Task: estimate the LDA result for Al₂Ru (space group #164).
Answer: mean density of states in a window of roughly ±0.2 eV centred on EF 0.588 states/eV per atom and ⟨vF⟩ 5.210 10⁵ m/s

Task: estimate the WC result for hexagonal MoP (-3% biaxial strain in the (0001) plane).
Answer: mean density of states in a window of roughly ±0.2 eV centred on EF 0.347 states/eV per atom, ⟨vF⟩ 6.890 10⁵ m/s, strain-induced change in total energy 33.19 meV atom⁻¹ and mean biaxial stress (tension positive) -12.66 GPa

Task: estimate the GFN1-xTB (tight binding) result for Ge₂SiC (space group #187) (at 1 GPa).
Answer: volume 24 Å³ per atom

Q: What does PBEsol give for NbSiC₂ (space group #156)?
A: The elastic constant C33 is 385.4 GPa, the elastic constant C44 is 33.68 GPa, the polycrystalline Poisson's ratio ν (Hill average) is 0.344, the isotropic aggregate VP is 7.765 km/s, the aggregate shear-wave velocity VS is 3.789 km/s and the Debye temperature from elastic constants is 552.1 K.

Task: estimate the PBEsol result for InNaCl₄ (space group #166).
Answer: volume 24 Å³ per atom

Q: What does r²SCAN give for a sheet of MoReTe4?
A: The electron work function is 4.5 eV.

Q: What does rigid-ion Morse (force field) give for rhombohedral BaTiO3 (space group R3m) (-2% uniaxial strain along [0001]) (remark: doubtful)?
A: The strain-induced change in total energy is 5.061 meV atom⁻¹ and the applied uniaxial stress (σ > 0 for tension) is -6.349 GPa.

Task: estimate the PBE result for Sr2BiAsO6 (space group I4/m) (-4.5% biaxial strain in the (001) plane).
Answer: volume 13 Å³ per atom

Q: What does optB88-vdW give for ordered CsBr₀.₅Cl₀.₅ (space group #123)?
A: The calculated direct gap Eg,dir is 4.716 eV.

Q: What does rVV10 give for Ga₂B₂N₃As (space group #25) (at 1 GPa)?
A: The volume is 14 Å³ per atom.

Q: What does PW91 give for SnKPBr₂ (space group #187) (remark: without LO-TO splitting)?
A: The ω_max(Γ) is 290 cm-1.

Q: What does PBEsol give for CdNiCl4 (space group I-4)?
A: The calculated bandgap is 0.0 eV.

Task: estimate the PBE+D3(BJ) result for Cu₂Sb₂Se₅ (space group #164).
Answer: volume 21 Å³ per atom

Task: estimate the revPBE result for ordered Ta₀.₅Nb₀.₅P (space group #44) (remark: doubtful: it includes the strain energy of another functional's geometry).
Answer: formation energy -1.0 eV per atom

Q: What does PET-OMat-S (machine-learned potential) give for Ta2Nb3N5 (space group R-3m)?
A: The volume is 11 Å³ per atom.

Q: What does HSE06 give for Se (space group #152) (-1.5% biaxial strain in the (0001) plane)?
A: The calculated direct gap Eg,dir is 1.011 eV.
Measurements on unstrained Se (P3221) find a smallest direct gap of 1.95 eV (at an unstated temperature).

Q: What does LDA give for Al₃Cd (space group #187)?
A: The elastic constant C44 is 28.23 GPa, the polycrystalline Poisson's ratio ν (Hill average) is 0.360, the isotropic aggregate VP is 4.875 km/s, the aggregate shear-wave velocity VS is 2.282 km/s and the Debye temperature from elastic constants is 296.9 K.

Q: What does r²SCAN give for ordered Ge₀.₄Si₀.₆O₂ (space group #5)?
A: The hole effective mass mh* harmonically averaged over directions is 2.111 m0.

Task: estimate the RPBE result for Li3Ag3PAs (space group P3m1) (at 20 GPa).
Answer: calculated bandgap 0.0 eV

Task: estimate the PBEsol result for Ru₂WTi (space group #123).
Answer: elastic constant C13 215.5 GPa, elastic constant C33 398.5 GPa and elastic constant C44 121.8 GPa

Q: What does MACE-MPA-0 (machine-learned potential) give for ordered AgAsS₁.₅Te₁.₅ (space group #8) (remark: without LO-TO splitting)?
A: The ω_max(Γ) is 355 cm-1.

Q: What does SevenNet-0 (machine-learned potential) give for FeCu₂GeS₄ (space group #121) (+1.6% uniaxial strain along [001], other dimensions held) (remark: not the ground state)?
A: The strain-induced change in total energy is 1.279 meV atom⁻¹ and the applied uniaxial stress (σ > 0 for tension) is 1.368 GPa.

Q: What does PBE give for spinel Cr₂MnS₄ (space group #227) (remark: not the ground state)?
A: The unit-cell edge length a is 10.12 Å, the mass density is 3.677 g/cc and the mean nearest-neighbour distance is 2.395 Å.
Experimentally, it has a = 10.055 Å (cubic).

Task: estimate the r²SCAN result for a nanosheet of ordered Sn₀.₅Ge₀.₅Sb₂Te₄.
Answer: hole effective mass mh* harmonically averaged over directions 0.307 m0

Q: What does PBEsol give for SnCr₃P (space group #113) (remark: doubtful)?
A: The mass density is 6.940 g/cc, the mean nearest-neighbour distance is 2.337 Å, the unit-cell edge length a is 5.508 Å, the unit-cell edge length c is 4.821 Å and the mean Sn-site bond distance (CN = 14) is 2.922 Å.

Task: estimate the r2SCAN+D3(BJ) result for 6H-SiC (space group #186) (+1.5% uniaxial strain along [0001]) (remark: doubtful: the k-points may have missed a band edge, or a crossing of bands).
Answer: CBM effective mass 0.61 m0
As measured, unstrained SiC (6H, P63mc) has an electron mass of 0.69 m_e.

Task: estimate the r²SCAN result for Nb7MoN8 (space group Pmm2) (+1.6% biaxial strain in the (010) plane).
Answer: unit-cell edge length a 3.006 Å, b 11.08 Å, unit-cell edge length c 5.201 Å, mass density 8.228 g/cc, mean nearest-neighbour distance 2.210 Å and distance from nitrogen to the closest atom in its first coordination shell 2.194 Å

Q: What does r²SCAN give for a nanosheet of Sn₂ZnO₃?
A: The CBM depth below vacuum is 2.8 eV.

Task: estimate the HSE06@PBE result for ordered MgSn₀.₅Si₀.₅N₂ (space group #82) (+2% biaxial strain in the (001) plane, other dimensions held).
Answer: calculated direct gap Eg,dir 3.446 eV

Q: What does PBE+D3(BJ) give for 1T-NiTe2 (space group P-3m1) (+1% biaxial strain in the (0001) plane) (remark: without LO-TO splitting)?
A: The ω_max(Γ) is 218 cm-1.

Task: estimate the PBE result for CaMn3V4O12 (space group Im-3).
Answer: formation energy -2.2 eV per atom

Task: estimate the MACE-MPA-0+D3(BJ) (machine-learned potential) result for LiBH8O7 (space group P-1).
Answer: compression modulus 34 GPa